Simulation summary

ordered Sn₀.₇₅Ge₀.₂₅O₂ [#65], +2% strain applied along the [010] axis by DFT-PBE → directionally averaged hole effective mass (harmonic mean) 1.589 m₀
Cr₃Ge [#221] by DFT-PBEsol → mean atomic volume 11.9 Å³ per atom
B1 scandium monoarsenide by RPBE → calculated electronic band gap 0.00 eV; vs lab value: band gap = 0 eV (metallic, no gap)
LiInS2 [Pna21] by DFT-PBE (remark: doubtful: it includes the strain energy of another functional's geometry) → formation energy -0.94 eV/atom
B₂NP [#156] by PBE+D3(BJ) → a 2.598 Å, c 14.37 Å, calculated density 2.635 g cm⁻³, mean NN distance 1.715 Å
InPbSi [#194], 1.5 GPa by DFT (r2SCAN) → change in cell volume -2.720 %
CoNi₂PtSi₄ [#6], under biaxial strain of +1% in the (001) plane by DFT-PBEsol → DOS within ~0.2 eV of EF 0.285 states/eV per atom, strain energy 2.500 meV/atom, average in-plane normal stress (+ tensile, − compressive) 3.167 GPa
BrGeI₂Tl [#8], constrained to the CsGeBrI₂ lattice by WC → calculated electronic band gap 0.71 eV